Relaxed structures from a DFT study of interstitial Co in As2Se3 (P21/c)

They can include metastable forms and reference structures, such as a clean host or a free molecule. Learned potentials proposed many of the starting structures, and made any amorphous part.

A periodic cell (As48CoSe72, charge +2, atomic moments summing to 1.1 μB), relaxed in r2SCAN+rVV10:
121
Lattice="0.1042 9.9959 12.0943 -0.1042 9.9959 -12.0943 -12.9675 9.9959 -0.0064" pbc="T T T"
Se -2.528 12.034 -10.628
Se -6.427 15.903 -10.23
As -11.343 18.003 -9.258
As -3.946 13.029 -8.909
Se -4.523 10.908 -7.912
Se -0.212 10.907 -7.931
Se -12.73 17.009 -7.505
Se -8.451 17.032 -7.535
Se -6.699 13.788 -7.235
Se -2.379 13.813 -7.238
As -6.019 11.746 -6.178
As -1.726 11.743 -6.217
As -10.376 21.729 -6.24
As -7.054 18.27 -5.96
As -2.723 8.24 -5.914
As -11.324 18.262 -5.944
Se -2.047 6.197 -4.856
Se -2.056 16.173 -4.876
Se -10.614 16.238 -4.84
Se -6.591 16.221 -4.791
Se -8.983 12.971 -4.595
Se -4.624 12.992 -4.589
Se -0.331 12.985 -4.603
Se -8.997 22.947 -4.592
Se -8.551 19.225 -4.25
Se -4.219 9.079 -4.18
Se -4.267 19.047 -4.206
Se -12.848 19.101 -4.233
As -9.018 17.101 -3.251
As -4.797 6.959 -3.183
As -0.472 6.999 -3.21
As -4.871 16.945 -3.199
As -0.498 16.947 -3.186
As -10.537 22.014 -2.977
As -1.712 11.95 -2.89
As -6.037 11.985 -2.864
As -6.007 21.859 -2.857
As -10.369 11.978 -2.84
Se -2.318 4.084 -1.862
Se -10.968 14.102 -1.861
Se -6.611 14.101 -1.857
Se -10.987 24.111 -1.889
Se -2.231 14.05 -1.841
Se -6.216 7.954 -1.464
Se -1.834 8.049 -1.463
Se -1.918 17.941 -1.465
Se -6.212 17.991 -1.458
Se -10.642 17.999 -1.362
Se -9.026 21.036 -1.251
Se -0.153 1.197 -1.154
Se -8.781 11.201 -1.185
Se -4.465 11.191 -1.197
Se -4.444 21.168 -1.164
Se -0.125 11.185 -1.134
As -12.467 23.283 -0.154
As -3.82 3.25 -0.137
As -8.134 13.249 -0.139
As -3.807 13.235 -0.148
As -12.473 13.257 -0.136
As -8.258 23.11 -0.095
Co -10.803 19.988 -0.002
As -4.82 6.741 0.139
As -0.381 6.87 0.097
As -9.141 16.693 0.15
As -0.507 16.735 0.14
As -4.833 16.75 0.15
As -9.135 26.721 0.131
Se -8.516 18.796 1.135
Se -8.488 8.793 1.155
Se -4.195 8.814 1.166
Se -4.176 18.794 1.199
Se -12.582 18.941 1.246
Se -12.826 28.777 1.18
Se -10.966 21.977 1.358
Se -11.068 12.032 1.457
Se -6.723 12.044 1.466
Se -2.43 11.992 1.459
Se -6.805 21.932 1.465
Se -6.408 15.934 1.843
Se -1.823 6.067 1.863
Se -10.621 15.865 1.885
Se -2.03 15.882 1.857
Se -10.641 25.875 1.855
As -6.924 8.036 2.832
As -2.633 8.123 2.859
As -6.928 18.034 2.892
As -2.603 17.998 2.866
As -11.071 17.964 2.973
As -12.488 13.03 3.174
As -8.143 13.037 3.188
As -3.769 13.039 3.2
As -12.59 22.875 3.246
As -8.168 22.98 3.212
Se -8.734 10.909 4.158
Se -4.375 10.938 4.206
Se -8.76 20.874 4.229
Se -0.091 10.756 4.252
Se -3.983 7.028 4.557
Se -12.611 17.032 4.589
Se -8.308 16.998 4.605
Se -4.016 16.993 4.591
Se -2.049 13.763 4.791
Se -10.994 23.738 4.834
Se -10.924 13.804 4.856
Se -6.585 13.812 4.877
As -5.932 11.756 5.9
As -10.284 21.715 5.939
As -1.587 11.714 5.961
As -2.606 8.233 6.195
As -11.231 18.249 6.236
As -6.913 18.24 6.22
Se -10.579 16.179 7.235
Se -6.26 16.171 7.24
Se -4.554 12.96 7.539
Se -0.189 12.951 7.536
Se -12.77 19.074 7.931
Se -8.427 19.076 7.934
As -9.015 16.952 8.916
As -1.612 11.951 9.264
Se -6.712 13.919 10.235
Se -10.436 17.951 10.632

A periodic cell (As48CoSe72, charge -3), relaxed in r2SCAN+rVV10:
121
Lattice="0.1042 9.9959 12.0943 -0.1042 9.9959 -12.0943 -12.9675 9.9959 -0.0064" pbc="T T T"
Se -2.436 12.08 -10.67
Se -6.422 15.942 -10.248
As -11.378 18.061 -9.275
As -3.852 13.059 -8.936
Se -4.451 10.939 -7.946
Se -0.108 10.954 -7.907
Se -12.782 17.056 -7.55
Se -8.438 17.031 -7.547
Se -6.602 13.835 -7.256
Se -2.302 13.838 -7.246
As -5.985 11.766 -6.223
As -1.663 11.783 -6.21
As -10.355 21.776 -6.101
As -2.698 8.245 -5.918
As -11.367 18.277 -5.949
As -7.081 18.263 -5.905
Se -2.032 6.204 -4.861
Se -10.732 16.209 -4.935
Se -6.448 16.203 -4.866
Se -2.119 16.195 -4.832
Se -8.889 12.945 -4.668
Se -4.613 12.984 -4.605
Se -0.321 13.008 -4.554
Se -8.935 22.994 -4.509
Se -4.215 9.101 -4.208
Se -12.872 19.111 -4.22
Se -8.621 19.088 -4.192
Se -4.29 19.079 -4.179
As -4.798 6.979 -3.221
As -0.429 6.986 -3.184
As -9.217 16.958 -3.18
As -4.908 16.968 -3.162
As -0.559 16.999 -3.162
As -10.328 11.852 -2.987
As -6.098 12.017 -2.88
As -1.741 11.98 -2.844
As -6.021 21.946 -2.834
As -10.346 21.977 -2.804
Se -10.77 14.205 -2.018
Se -2.365 4.068 -1.949
Se -6.671 14.124 -1.89
Se -2.376 14.084 -1.839
Se -10.959 24.1 -1.83
Se -6.203 7.967 -1.479
Se -1.802 7.958 -1.435
Se -8.78 11.088 -1.371
Se -10.625 17.855 -1.438
Se -6.34 17.951 -1.441
Se -1.992 17.981 -1.431
Se -4.534 11.183 -1.206
Se -0.183 11.213 -1.159
Se -12.924 11.333 -1.182
Se -8.802 21.175 -1.123
Se -4.47 21.189 -1.143
As -12.453 13.663 -0.376
As -3.781 3.278 -0.161
As -8.279 13.17 -0.158
As -3.902 13.218 -0.126
As -12.49 23.27 -0.122
As -8.115 23.252 -0.127
As -4.783 6.771 0.128
As -9.272 16.368 0.141
As -0.558 16.777 0.13
As -9.164 26.742 0.131
As -0.345 6.764 0.198
Co -10.306 14.027 0.23
As -4.962 16.687 0.156
Se -8.494 8.825 1.143
Se -12.836 28.835 1.143
Se -4.13 8.824 1.169
Se -4.262 18.755 1.176
Se -8.586 18.859 1.236
Se -12.796 18.893 1.284
Se -6.824 11.878 1.536
Se -2.481 12.013 1.475
Se -10.86 12.095 1.524
Se -11.081 22.068 1.464
Se -6.664 22.102 1.452
Se -6.482 15.879 1.842
Se -10.691 25.924 1.847
Se -1.955 5.935 1.852
Se -10.681 15.709 1.877
Se -2.03 15.922 1.872
As -6.927 8.07 2.828
As -2.543 8.057 2.85
As -2.666 18.042 2.835
As -7.075 18.092 2.804
As -11.213 18.343 2.932
As -8.21 12.927 3.209
As -3.907 12.996 3.211
As -12.326 13.062 3.169
As -12.508 22.998 3.214
As -8.082 23.091 3.171
Se -8.715 20.954 4.089
Se -4.416 10.88 4.247
Se -0.099 10.885 4.234
Se -8.726 10.849 4.334
Se -3.995 7.039 4.566
Se -8.446 17.038 4.584
Se -4.024 17.035 4.586
Se -12.656 17.154 4.579
Se -10.918 23.809 4.838
Se -10.834 13.84 4.935
Se -6.595 13.777 4.865
Se -2.34 13.832 4.867
As -10.19 21.751 5.848
As -1.635 11.792 5.927
As -5.943 11.759 5.951
As -6.978 18.2 6.13
As -2.632 8.252 6.206
As -11.321 18.306 6.204
Se -6.255 16.17 7.209
Se -10.678 16.236 7.255
Se -4.514 12.964 7.549
Se -0.202 12.978 7.508
Se -8.417 19.079 7.894
Se -12.851 19.125 7.969
As -9.066 16.969 8.884
As -1.497 11.903 9.281
Se -6.525 14.081 10.221
Se -10.465 17.945 10.631

A periodic cell (As48CoSe72, charge -2, atomic moments summing to 0.9 μB), relaxed in r2SCAN+rVV10:
121
Lattice="0.1042 9.9959 12.0943 -0.1042 9.9959 -12.0943 -12.9675 9.9959 -0.0064" pbc="T T T"
Se -2.463 12.129 -10.63
Se -6.49 15.888 -10.213
As -11.395 18.009 -9.216
As -3.896 13.072 -8.892
Se -4.486 10.932 -7.928
Se -0.181 10.923 -7.901
Se -12.815 17.026 -7.5
Se -8.481 16.988 -7.49
Se -6.677 13.793 -7.209
Se -2.334 13.819 -7.207
As -5.993 11.73 -6.194
As -1.709 11.743 -6.181
As -10.333 21.739 -6.17
As -3.06 8.114 -6.105
As -11.415 18.232 -5.9
As -7.075 18.223 -5.895
Se -2.218 6.177 -4.929
Se -10.762 16.201 -4.824
Se -6.41 16.181 -4.842
Se -2.103 16.197 -4.831
Se -4.615 12.94 -4.57
Se -8.945 13 -4.561
Se -0.31 12.967 -4.572
Se -8.939 22.966 -4.565
Se -12.996 19.095 -4.252
Se -4.344 9.023 -4.199
Se -8.59 19.085 -4.193
Se -4.303 19.078 -4.152
As -0.635 6.986 -3.274
As -4.948 6.933 -3.163
As -9.158 16.977 -3.154
As -0.506 16.988 -3.184
As -4.91 16.981 -3.1
As -6.026 11.871 -2.879
As -1.712 11.945 -2.848
As -10.331 11.973 -2.838
As -10.349 21.956 -2.84
As -6.035 21.97 -2.834
Se -2.302 4.112 -1.866
Se -10.958 24.075 -1.85
Se -6.559 13.994 -1.847
Se -10.881 14.094 -1.807
Se -2.317 14.053 -1.841
Se -1.97 7.978 -1.477
Se -1.925 17.965 -1.457
Se -6.281 7.979 -1.4
Se -10.523 17.933 -1.42
Se -6.33 17.954 -1.403
Se -0.137 1.221 -1.163
Se -4.442 11.111 -1.217
Se -8.764 11.151 -1.19
Se -0.13 11.174 -1.18
Se -8.795 21.183 -1.159
Se -4.456 21.216 -1.166
As -3.803 3.293 -0.129
As -8.061 13.187 -0.112
As -3.852 13.186 -0.145
As -12.431 13.273 -0.125
As -12.469 23.224 -0.128
As -8.151 23.241 -0.11
As -0.527 6.766 0.11
As -0.506 16.74 0.131
As -9.246 26.742 0.132
As -4.872 6.752 0.17
As -4.994 16.508 0.192
As -8.988 16.707 0.223
Se -4.036 19.008 1.131
Se -8.558 8.785 1.201
Se -4.205 8.799 1.219
Se -12.834 18.793 1.176
Se -8.485 18.83 1.233
Se -12.852 28.785 1.21
Se -6.722 11.858 1.477
Se -11.057 12.021 1.474
Se -2.437 11.968 1.469
Se -11.069 22.011 1.484
Se -6.746 22.034 1.487
Se -6.513 15.561 1.733
Se -2.05 15.87 1.776
Se -2.031 5.916 1.856
Se -10.637 15.89 1.862
Se -10.712 25.883 1.881
Co -5.028 17.303 2.409
As -11.228 18.012 2.836
As -2.74 18 2.78
As -6.99 8.006 2.872
As -2.619 8.022 2.878
As -6.883 18.565 2.998
As -12.434 13.047 3.209
As -8.095 12.966 3.169
As -3.855 12.98 3.182
As -12.491 23.025 3.204
As -8.159 22.99 3.24
Se -8.72 10.87 4.219
Se -4.41 10.87 4.231
Se -0.082 10.908 4.221
Se -8.743 20.889 4.276
Se -8.285 17.172 4.509
Se -4.034 7.008 4.599
Se -12.647 17.018 4.574
Se -4.56 16.748 4.676
Se -2.283 13.796 4.839
Se -10.839 13.8 4.868
Se -6.562 13.778 4.857
Se -10.954 23.852 4.877
As -5.931 11.731 5.937
As -1.607 11.767 5.924
As -10.277 21.808 5.949
As -2.668 8.243 6.229
As -11.24 18.242 6.175
As -6.964 18.208 6.221
Se -10.623 16.197 7.244
Se -6.541 16.153 7.387
Se -4.538 12.978 7.524
Se -0.22 13.009 7.523
Se -12.786 19.095 7.885
Se -8.548 19.135 7.947
As -9.096 17.029 8.945
As -1.602 11.981 9.253
Se -6.532 14.091 10.26
Se -10.56 18.002 10.684

A periodic cell (As24CoSe36, charge +1, atomic moments summing to 1.9 μB), relaxed in r2SCAN+rVV10 with forces of up to 0.21 eV/Å left:
61
Lattice="0 9.9959 0 0.1042 0 12.0943 12.9675 0 0.0064" pbc="T T T"
As 3.825 6.763 0.13
As 8.122 6.761 0.139
As 12.462 6.775 0.158
Se 0.153 8.83 1.178
Se 4.465 8.822 1.169
Se 8.771 8.819 1.176
Se 6.205 2.007 1.489
Se 1.878 2.059 1.501
Se 10.523 2.062 1.501
Se 2.302 5.93 1.841
Se 6.602 5.926 1.854
Se 10.939 5.934 1.864
As 1.741 8.054 2.828
As 6.028 8.044 2.852
As 10.335 8.05 2.853
As 4.796 3.03 3.208
As 0.465 3.074 3.214
As 9.093 3.061 3.21
Se 4.186 0.912 4.21
Se 8.549 0.924 4.197
Se 12.838 0.944 4.19
Se 0.349 7.021 4.551
Se 4.627 7.012 4.572
Se 8.931 7.023 4.57
Se 2.04 3.837 4.885
Se 6.351 3.803 4.894
Se 10.646 3.861 4.885
As 7.03 1.742 5.916
As 2.682 1.774 5.913
As 11.307 1.789 5.881
As 1.807 8.175 6.119
As 6.032 8.23 6.182
As 10.322 8.246 6.171
Se 2.372 6.164 7.246
Se 6.695 6.181 7.228
Se 11.017 6.207 7.239
Se 4.128 2.995 7.506
Se 8.417 2.967 7.534
Se 12.716 3.072 7.47
Se 0.155 9.046 7.762
Se 4.516 9.087 7.894
Se 8.831 9.085 7.903
Co 0.66 1.167 8.631
As 3.951 6.977 8.909
As 8.247 6.966 8.909
As 12.555 6.957 8.945
As 7.038 1.94 9.258
As 11.256 1.946 9.297
As 2.732 2.131 9.268
Se 6.424 4.053 10.247
Se 10.789 4.117 10.266
Se 2.1 4.19 10.333
Se 2.529 7.987 10.614
Se 6.836 7.985 10.62
Se 11.158 7.998 10.63
Se 4.182 1.195 10.939
Se 8.639 1.214 10.931
Se 12.868 1.168 10.976
As 4.921 3.243 11.983
As 0.588 3.283 12.004
As 9.251 3.286 11.975

A periodic cell (As24CoSe36, charge +1, atomic moments summing to 1.9 μB), relaxed in r2SCAN+rVV10 with forces of up to 0.11 eV/Å left:
61
Lattice="0 9.9959 0 0.1042 0 12.0943 12.9675 0 0.0064" pbc="T T T"
As 8.029 6.754 0.149
As 3.699 6.76 0.168
As 12.333 6.812 0.174
Se 4.346 8.811 1.211
Se 8.641 8.815 1.241
Se 0.068 8.913 1.198
Se 6.259 2.029 1.463
Se 1.942 2.073 1.451
Se 10.678 2.199 1.497
Se 6.525 5.931 1.883
Se 10.873 5.938 1.887
Se 2.146 5.958 1.879
Co 11.284 0.024 2.429
As 5.898 8.037 2.897
As 10.159 8.002 2.922
As 1.622 8.054 2.934
As 0.524 3.058 3.17
As 4.871 3.059 3.181
As 9.126 3.096 3.212
Se 4.279 0.935 4.169
Se 8.613 0.929 4.151
Se 12.814 0.894 4.158
Se 0.199 7.033 4.612
Se 4.512 7.001 4.614
Se 8.822 7.035 4.687
Se 6.464 3.813 4.849
Se 2.055 3.769 4.88
Se 10.692 3.868 4.88
As 2.787 1.73 5.91
As 7.074 1.751 5.895
As 11.291 1.803 5.915
As 1.602 8.243 6.228
As 5.915 8.228 6.214
As 10.279 8.25 6.258
Se 6.586 6.174 7.249
Se 2.226 6.18 7.261
Se 10.931 6.187 7.28
Se 8.472 2.942 7.516
Se 12.765 2.949 7.483
Se 4.177 2.961 7.503
Se 0.091 9.098 7.941
Se 4.407 9.064 7.932
Se 8.743 9.074 7.948
As 3.808 6.944 8.926
As 8.144 6.948 8.929
As 12.479 6.983 8.959
As 7.069 1.904 9.233
As 11.393 1.925 9.227
As 2.766 1.959 9.228
Se 6.551 4.04 10.239
Se 10.751 4.044 10.197
Se 2.201 4.095 10.203
Se 2.425 7.984 10.647
Se 6.73 7.961 10.644
Se 11.043 8.008 10.655
Se 8.651 1.126 10.912
Se 4.326 1.192 10.914
Se 12.986 1.224 10.902
As 9.222 3.22 11.885
As 0.664 3.294 11.912
As 4.978 3.25 11.943

A periodic cell (As24CoSe36, charge -1), relaxed in r2SCAN+rVV10 with forces of up to 0.12 eV/Å left:
61
Lattice="0 9.9959 0 0.1042 0 12.0943 12.9675 0 0.0064" pbc="T T T"
As 3.898 6.664 0.116
As 8.091 6.726 0.128
As 12.418 6.722 0.129
Co 2.634 3.943 0.338
Se 4.512 8.845 1.13
Se 0.189 8.762 1.154
Se 8.757 8.792 1.152
Se 6.205 1.984 1.513
Se 10.534 2.014 1.461
Se 1.936 2.062 1.573
Se 2.576 5.738 1.904
Se 6.563 5.935 1.856
Se 10.908 5.919 1.864
As 1.728 7.977 2.82
As 10.319 8.043 2.843
As 6.006 8.091 2.833
As 4.842 3.009 3.219
As 9.101 2.997 3.177
As 0.496 3.046 3.268
Se 4.231 0.895 4.227
Se 8.582 0.882 4.211
Se 12.853 0.922 4.247
Se 0.312 7.033 4.544
Se 8.931 7.038 4.576
Se 4.584 7.052 4.553
Se 2.071 3.841 4.918
Se 6.437 3.797 4.859
Se 10.647 3.823 4.863
As 2.766 1.787 5.938
As 7.078 1.758 5.938
As 11.315 1.786 5.934
As 10.339 8.239 6.194
As 1.714 8.256 6.167
As 5.975 8.261 6.179
Se 2.324 6.195 7.222
Se 6.659 6.192 7.188
Se 11.04 6.184 7.211
Se 4.208 3.023 7.474
Se 8.466 2.985 7.529
Se 12.736 2.992 7.536
Se 0.194 9.098 7.898
Se 4.466 9.083 7.893
Se 8.84 9.056 7.919
As 3.896 6.928 8.907
As 8.21 6.918 8.88
As 12.59 6.971 8.899
As 2.78 2.049 9.193
As 6.971 2.023 9.244
As 11.437 1.921 9.299
Se 10.712 4.039 10.223
Se 6.417 4.133 10.242
Se 2.282 4.27 10.199
Se 6.814 7.949 10.6
Se 11.151 7.956 10.622
Se 2.512 7.891 10.657
Se 4.325 1.154 10.813
Se 8.52 1.18 10.916
Se 0.139 1.269 10.906
As 4.802 3.203 11.994
As 9.208 3.218 11.955
As 0.576 3.402 11.993

A periodic cell (As24CoSe36, atomic moments summing to 1.1 μB), relaxed in r2SCAN+rVV10 with forces of up to 0.16 eV/Å left:
61
Lattice="0 9.9959 0 0.1042 0 12.0943 12.9675 0 0.0064" pbc="T T T"
As 3.777 6.769 0.11
As 12.42 6.806 0.135
As 8.076 6.786 0.207
Se 0.124 8.848 1.161
Se 4.402 8.802 1.191
Se 8.718 8.842 1.222
Se 1.935 2.038 1.48
Se 6.26 2.038 1.486
Se 10.587 2.052 1.489
Se 2.178 5.883 1.739
Se 6.534 5.932 1.902
Se 10.905 5.964 1.859
As 1.702 7.991 2.802
As 10.335 8.09 2.858
As 5.869 8.008 2.957
As 0.541 3.067 3.195
As 4.855 3.06 3.204
As 9.174 3.083 3.195
Se 4.263 0.943 4.21
Se 8.59 0.965 4.198
Se 12.876 0.957 4.182
Se 4.34 6.786 4.432
Se 0.292 7.019 4.548
Se 8.95 7.078 4.591
Se 2.097 3.836 4.878
Se 6.404 3.843 4.894
Se 10.733 3.85 4.879
As 2.747 1.782 5.927
As 7.083 1.79 5.925
As 11.385 1.796 5.92
As 1.629 8.467 6.006
As 10.375 8.271 6.192
As 6.044 8.34 6.267
Co 3.759 7.733 6.517
Se 6.74 6.243 7.241
Se 11.037 6.213 7.223
Se 2.33 6.105 7.322
Se 4.172 2.967 7.539
Se 8.487 2.999 7.537
Se 12.803 2.998 7.527
Se 0.244 9.108 7.891
Se 8.894 9.11 7.937
Se 4.67 9.241 8.056
As 3.941 6.868 8.929
As 8.287 6.988 8.941
As 12.569 7.003 8.916
As 11.397 1.982 9.247
As 2.745 1.982 9.264
As 7.102 1.98 9.266
Se 2.156 4.107 10.249
Se 6.5 4.104 10.244
Se 10.821 4.104 10.244
Se 2.507 7.978 10.584
Se 6.839 7.994 10.64
Se 11.128 8.025 10.611
Se 8.663 1.207 10.941
Se 12.955 1.194 10.922
Se 4.3 1.21 10.952
As 0.643 3.244 11.957
As 4.987 3.268 11.965
As 9.304 3.272 11.965

A periodic cell (As24CoSe36, atomic moments summing to 1.1 μB), relaxed in r2SCAN+rVV10 with forces of up to 0.15 eV/Å left:
61
Lattice="0 9.9959 0 0.1042 0 12.0943 12.9675 0 0.0064" pbc="T T T"
As 3.811 6.763 0.139
As 12.491 6.372 0.17
As 8.059 6.91 0.16
Co 10.446 7.448 0.499
Se 0.067 8.596 1.031
Se 4.447 8.836 1.157
Se 8.68 9.032 1.211
Se 1.951 1.933 1.472
Se 10.559 2.005 1.481
Se 6.261 2.068 1.475
Se 2.378 5.892 1.907
Se 6.617 5.952 1.861
Se 11.108 5.689 1.979
As 1.642 8.02 2.799
As 10.33 8.144 2.816
As 5.963 8.056 2.867
As 0.538 2.984 3.166
As 9.178 3.05 3.21
As 4.83 3.062 3.185
Se 4.268 0.941 4.192
Se 12.901 0.887 4.193
Se 8.547 0.955 4.231
Se 8.919 6.994 4.455
Se 0.268 7.026 4.551
Se 4.555 7.043 4.57
Se 2.064 3.8 4.855
Se 10.76 3.799 4.885
Se 6.373 3.88 4.854
As 11.398 1.742 5.926
As 2.746 1.762 5.913
As 7.043 1.844 5.927
As 10.307 8.226 6.07
As 1.651 8.244 6.184
As 6.01 8.243 6.168
Se 2.277 6.195 7.239
Se 6.698 6.208 7.209
Se 10.942 6.231 7.224
Se 4.129 2.999 7.516
Se 12.801 2.968 7.527
Se 8.474 3.057 7.511
Se 8.751 9.144 7.72
Se 0.123 9.122 7.867
Se 4.497 9.065 7.898
As 3.894 6.941 8.881
As 8.291 7.06 8.853
As 12.381 7.104 8.997
As 2.764 1.944 9.241
As 11.393 1.958 9.249
As 7.065 2.063 9.233
Se 2.163 4.056 10.237
Se 10.861 4.097 10.257
Se 6.469 4.166 10.252
Se 10.84 8.341 10.418
Se 2.498 7.938 10.611
Se 6.824 8.047 10.561
Se 12.944 1.148 10.923
Se 4.358 1.196 10.903
Se 8.612 1.26 10.903
As 4.96 3.263 11.948
As 0.68 3.175 11.959
As 9.315 3.289 11.963

A periodic cell (As24CoSe36, charge -2, atomic moments summing to 0.5 μB), relaxed in r2SCAN+rVV10 with forces of up to 0.11 eV/Å left:
61
Lattice="0 9.9959 0 0.1042 0 12.0943 12.9675 0 0.0064" pbc="T T T"
As 3.787 6.797 0.126
As 8.079 6.772 0.137
As 12.35 6.785 0.12
Se 0.068 8.834 1.145
Se 4.456 8.827 1.195
Se 8.688 8.81 1.221
Se 6.261 2.036 1.462
Se 1.942 2.138 1.47
Se 10.645 2.065 1.475
Se 2.233 5.924 1.809
Se 6.549 5.887 1.845
Se 10.851 5.904 1.824
As 1.626 8.037 2.822
As 6.003 7.995 2.876
As 10.288 8.004 2.87
As 0.541 3.275 3.138
As 4.859 3.047 3.189
As 9.265 3.117 3.23
Se 12.803 0.757 4.179
Se 4.222 0.928 4.158
Se 8.669 0.93 4.202
Se 0.183 7.075 4.506
Se 4.586 7.012 4.608
Se 8.913 6.995 4.568
Se 2.099 3.88 4.821
Se 6.437 3.774 4.872
Se 10.786 3.863 4.85
Co 12.503 8.98 5.761
As 11.422 1.545 5.903
As 7.122 1.707 5.894
As 2.689 1.768 5.856
As 6.046 8.215 6.184
As 10.459 8.205 6.182
As 1.685 8.509 6.238
Se 6.716 6.17 7.236
Se 2.155 6.284 7.233
Se 10.968 6.122 7.352
Se 4.144 2.94 7.463
Se 8.508 2.94 7.508
Se 12.836 2.897 7.481
Se 4.559 9.032 7.917
Se 8.854 9.11 7.919
Se 13.01 9.249 7.989
As 3.81 6.91 8.845
As 8.273 7.001 8.906
As 12.493 6.954 8.984
As 7.109 1.94 9.242
As 2.737 1.972 9.207
As 11.447 1.968 9.228
Se 2.21 4.113 10.18
Se 6.493 4.072 10.209
Se 10.814 4.101 10.222
Se 2.499 7.993 10.6
Se 6.795 7.976 10.617
Se 11.048 8.012 10.653
Se 4.308 1.179 10.891
Se 8.66 1.189 10.936
Se 13.011 1.24 10.93
As 4.967 3.233 11.923
As 0.681 3.316 11.935
As 9.34 3.246 11.964

A periodic cell (As24CoSe36, charge +1, atomic moments summing to 1.9 μB), relaxed in r2SCAN+rVV10 with forces of up to 0.11 eV/Å left:
61
Lattice="0 9.9959 0 0.1042 0 12.0943 12.9675 0 0.0064" pbc="T T T"
As 12.423 6.748 0.139
As 3.851 6.797 0.118
As 8.114 6.672 0.151
Se 8.723 8.792 1.099
Se 0.092 8.809 1.164
Se 4.606 8.867 1.212
Se 10.514 1.989 1.447
Se 6.292 2.058 1.407
Se 1.908 2.034 1.46
Se 10.855 5.956 1.842
Se 6.626 5.844 1.884
Se 2.368 5.997 1.86
As 1.664 8.09 2.85
As 6.119 7.965 2.922
As 10.293 8.063 2.867
As 4.766 2.979 3.193
As 9.132 3.021 3.18
As 0.5 3.053 3.174
Se 4.22 0.86 4.18
Se 8.533 0.904 4.173
Se 12.883 0.932 4.177
Se 0.29 7.034 4.555
Se 4.628 7.021 4.586
Se 8.93 7.016 4.587
Se 2.093 3.8 4.843
Se 6.335 3.784 4.843
Se 10.69 3.802 4.858
As 2.709 1.734 5.891
As 7.013 1.736 5.883
As 11.358 1.75 5.893
As 1.69 8.233 6.184
As 6.035 8.245 6.193
As 10.341 8.249 6.183
Se 2.357 6.179 7.216
Se 6.713 6.196 7.231
Se 10.955 6.182 7.231
Se 12.758 2.949 7.52
Se 4.12 2.967 7.488
Se 8.421 2.962 7.489
Se 0.167 9.054 7.899
Se 4.516 9.081 7.901
Se 8.829 9.124 7.893
As 12.547 6.933 8.899
As 3.916 6.963 8.892
As 8.282 7.005 8.879
As 2.759 1.919 9.208
As 11.385 1.894 9.226
As 6.929 2.018 9.152
Se 2.198 4.029 10.231
Se 10.679 3.987 10.213
Se 6.424 4.143 10.185
Se 2.535 7.997 10.625
Se 11.14 7.952 10.613
Se 6.755 7.925 10.667
Se 8.441 1.114 10.862
Se 12.956 1.173 10.911
Se 4.327 1.188 10.98
As 0.627 3.236 11.93
As 4.938 3.312 11.919
As 9.196 3.186 11.954
Co 6.569 9.992 12.077

A periodic cell (As24CoSe36, charge +3, net moment 2 μB), relaxed in HSE06:
61
Lattice="0 9.9959 0 0.1042 0 12.0943 12.9675 0 0.0064" pbc="T T T"
Co 2.164 9.992 0.005
As 12.544 6.873 0.131
As 3.809 6.694 0.169
As 8.087 6.751 0.191
Se 4.45 8.778 1.131
Se 8.691 8.809 1.212
Se 0.299 8.895 1.317
Se 1.966 2.028 1.368
Se 6.181 1.987 1.476
Se 10.559 2.045 1.457
Se 6.493 5.958 1.847
Se 2.311 5.873 1.88
Se 11.057 6.076 1.856
As 6.004 8.05 2.888
As 10.275 8.119 2.872
As 1.876 7.946 2.974
As 4.814 3.004 3.213
As 9.26 3.079 3.198
As 0.303 2.933 3.319
Se 4.213 0.909 4.212
Se 8.676 1.006 4.225
Se 12.87 0.777 4.263
Se 4.598 7.037 4.577
Se 8.966 7.023 4.58
Se 0.366 7.061 4.625
Se 11.05 3.774 4.737
Se 1.947 3.763 4.85
Se 6.382 3.791 4.859
As 2.664 1.724 5.874
As 7.085 1.769 5.891
As 11.403 1.726 5.955
As 10.312 8.22 6.219
As 1.766 8.264 6.229
As 5.995 8.262 6.156
Se 2.483 6.226 7.255
Se 11.015 6.198 7.252
Se 6.348 6.215 7.373
Se 4.065 2.927 7.478
Se 8.431 2.966 7.531
Se 12.8 2.952 7.532
Se 4.527 9.211 7.847
Se 8.721 8.983 7.885
Se 0.217 9.079 7.892
As 4.127 7.055 8.786
As 8.137 6.91 8.913
As 12.583 6.985 8.897
As 2.555 2.042 9.129
As 7.122 1.87 9.238
As 11.395 1.939 9.222
Se 2.12 4.114 10.224
Se 6.339 3.913 10.253
Se 10.904 4.03 10.263
Se 11.216 8.001 10.635
Se 6.838 7.945 10.654
Se 2.464 7.96 10.736
Se 4.132 1.094 10.786
Se 8.707 1.182 10.899
Se 12.949 1.212 10.98
As 9.31 3.24 11.92
As 0.621 3.295 11.937
As 4.853 3.116 11.979
